Formula; Space group; Functional; Result; experiment
CaLaAl2Si2; #164; HSE06; "second-order elastic constant C33 74.46 GPa; second-order elastic constant C44 51.09 GPa; ν_VRH 0.202; v_L (polycrystal) 6.153 km/s; polycrystalline transverse sound velocity 3.761 km/s; θ_D from the mean sound velocity 437.5 K"; -
HfAgIn; P63/mmc; PBEsol; "second-order elastic constant C33 181.6 GPa; second-order elastic constant C44 50.27 GPa; direction-averaged Drude plasma frequency 4.809 eV; unscreened plasma energy in the basal plane 3.150 eV; free-carrier plasma energy in the c direction 7.040 eV; ρ × λ (directional average) 10.70 10⁻¹⁶ Ω m²"; -
LiCaAs; #187; LDA; "second-order elastic constant C33 108.7 GPa; second-order elastic constant C44 18.50 GPa; ν_VRH 0.237; v_L (polycrystal) 5.229 km/s; polycrystalline transverse sound velocity 3.069 km/s; θ_D from the mean sound velocity 372.0 K"; -
MgZn3Se3Te; #156; WC; "second-order elastic constant C33 103.2 GPa; second-order elastic constant C44 17.68 GPa; ν_VRH 0.326; v_L (polycrystal) 4.160 km/s; polycrystalline transverse sound velocity 2.113 km/s; θ_D from the mean sound velocity 242.3 K"; -
K2BaMo2O8; #166; PBEsol; "second-order elastic constant C33 84.62 GPa; second-order elastic constant C44 12.15 GPa; ν_VRH 0.333; v_L (polycrystal) 3.728 km/s; polycrystalline transverse sound velocity 1.867 km/s; θ_D from the mean sound velocity 243.0 K"; -
Cd2ZnSeTe2; I-4m2; PBEsol+D3; "second-order elastic constant C33 65.44 GPa; second-order elastic constant C44 23.09 GPa; ν_VRH 0.354; v_L (polycrystal) 3.543 km/s; polycrystalline transverse sound velocity 1.683 km/s; θ_D from the mean sound velocity 183.5 K"; -
K2O; #136; N12; "second-order elastic constant C33 51.16 GPa; second-order elastic constant C44 11.15 GPa; ν_VRH 0.348"; -
Sc4InAl; #187; HSE06; "second-order elastic constant C33 147.6 GPa; second-order elastic constant C44 51.01 GPa; ν_VRH 0.258; v_L (polycrystal) 5.692 km/s; polycrystalline transverse sound velocity 3.250 km/s; θ_D from the mean sound velocity 382.3 K"; -
In2Ga2BSb5; #119; PBEsol; "second-order elastic constant C33 83.59 GPa; second-order elastic constant C44 33.97 GPa; ν_VRH 0.293; Vickers hardness predicted by an empirical model 3.860 GPa; v_L (polycrystal) 3.886 km/s; polycrystalline transverse sound velocity 2.104 km/s"; -
VS; P-6m2; PBEsol; "second-order elastic constant C33 446.7 GPa; second-order elastic constant C44 146.9 GPa; highest Gamma-point phonon wavenumber of the calculated cell 422.1 cm-1; ν_VRH 0.214; v_L (polycrystal) 8.207 km/s; polycrystalline transverse sound velocity 4.953 km/s"; -
RbKCsRhH6; #156; PBEsol; "second-order elastic constant C33 42.22 GPa; second-order elastic constant C44 2.76 GPa; ν_VRH 0.257; v_L (polycrystal) 2.692 km/s; polycrystalline transverse sound velocity 1.540 km/s; θ_D from the mean sound velocity 181.0 K"; -
BNbO4; I-4; HSEsol; "second-order elastic constant C33 179.9 GPa; second-order elastic constant C44 49.67 GPa; ν_VRH 0.378; v_L (polycrystal) 8.684 km/s; polycrystalline transverse sound velocity 3.847 km/s; θ_D from the mean sound velocity 494.5 K"; -
BaMgAsCl; #129; PBEsol; "second-order elastic constant C33 52.16 GPa; second-order elastic constant C44 19.37 GPa; ν_VRH 0.261; v_L (polycrystal) 3.949 km/s; polycrystalline transverse sound velocity 2.246 km/s; θ_D from the mean sound velocity 249.0 K"; -
BaMgAu2Si2; #164; PBEsol; "second-order elastic constant C33 97.47 GPa; second-order elastic constant C44 35.04 GPa; direction-averaged Drude plasma frequency 4.584 eV; unscreened plasma energy in the basal plane 4.927 eV; ρ × λ (directional average) 15.26 10⁻¹⁶ Ω m²; ρλ perpendicular to the c-axis 13.91 10⁻¹⁶ Ω m²"; -
SrNiZnAl2; I4mm; PBEsol; "second-order elastic constant C33 102.3 GPa; second-order elastic constant C44 45.05 GPa; ν_VRH 0.297; v_L (polycrystal) 4.935 km/s; polycrystalline transverse sound velocity 2.650 km/s; θ_D from the mean sound velocity 331.2 K"; -
Y2Sc2Sn2N; #139; PBEsol; "second-order elastic constant C33 166.9 GPa; second-order elastic constant C44 30.93 GPa; ν_VRH 0.259; v_L (polycrystal) 5.209 km/s; polycrystalline transverse sound velocity 2.972 km/s; θ_D from the mean sound velocity 353.3 K"; -
Mg3Ga2O6; #160; PBEsol; "second-order elastic constant C33 244.9 GPa; second-order elastic constant C44 49.15 GPa; ν_VRH 0.358; v_L (polycrystal) 7.148 km/s; polycrystalline transverse sound velocity 3.365 km/s; θ_D from the mean sound velocity 505.2 K"; -
GaAlNP; #160; PBEsol; "second-order elastic constant C33 259.3 GPa; second-order elastic constant C44 50.89 GPa; ν_VRH 0.293; Vickers hardness predicted by an empirical model 8.325 GPa; v_L (polycrystal) 6.984 km/s; polycrystalline transverse sound velocity 3.782 km/s"; -
Ag2ZnPbTe4; #121; PBEsol; "second-order elastic constant C33 53.29 GPa; second-order elastic constant C44 17.86 GPa; ν_VRH 0.379; v_L (polycrystal) 3.057 km/s; polycrystalline transverse sound velocity 1.350 km/s; θ_D from the mean sound velocity 142.9 K"; -
CdHgO2; #166; PBEsol; "second-order elastic constant C33 276.2 GPa; second-order elastic constant C44 1.66 GPa; ν_VRH 0.433"; -
MoB3; #166; PBEsol; "second-order elastic constant C33 437.4 GPa; second-order elastic constant C44 258.8 GPa; ν_VRH 0.178; v_L (polycrystal) 10.02 km/s; polycrystalline transverse sound velocity 6.267 km/s; θ_D from the mean sound velocity 986.3 K"; -
BaAuZn2Si; #107; PBEsol; "second-order elastic constant C33 105.7 GPa; second-order elastic constant C44 43.41 GPa; ν_VRH 0.298; v_L (polycrystal) 3.877 km/s; polycrystalline transverse sound velocity 2.080 km/s; θ_D from the mean sound velocity 251.8 K"; -
NaCdSb; P4/nmm; PBEsol; "second-order elastic constant C33 49.88 GPa; second-order elastic constant C44 10.64 GPa; ν_VRH 0.320; v_L (polycrystal) 2.989 km/s; polycrystalline transverse sound velocity 1.538 km/s; θ_D from the mean sound velocity 171.3 K"; NaCdSb (Pnma): longitudinal speed of sound 2.836 km/s (ceramic, measured speed of sound), transverse speed of sound 1.564 km/s (ceramic, measured speed of sound)
RbGaC2O6; #148; PBEsol; "second-order elastic constant C33 65.92 GPa; second-order elastic constant C44 18.18 GPa; ν_VRH 0.289; v_L (polycrystal) 5.284 km/s; polycrystalline transverse sound velocity 2.878 km/s; θ_D from the mean sound velocity 410.2 K"; -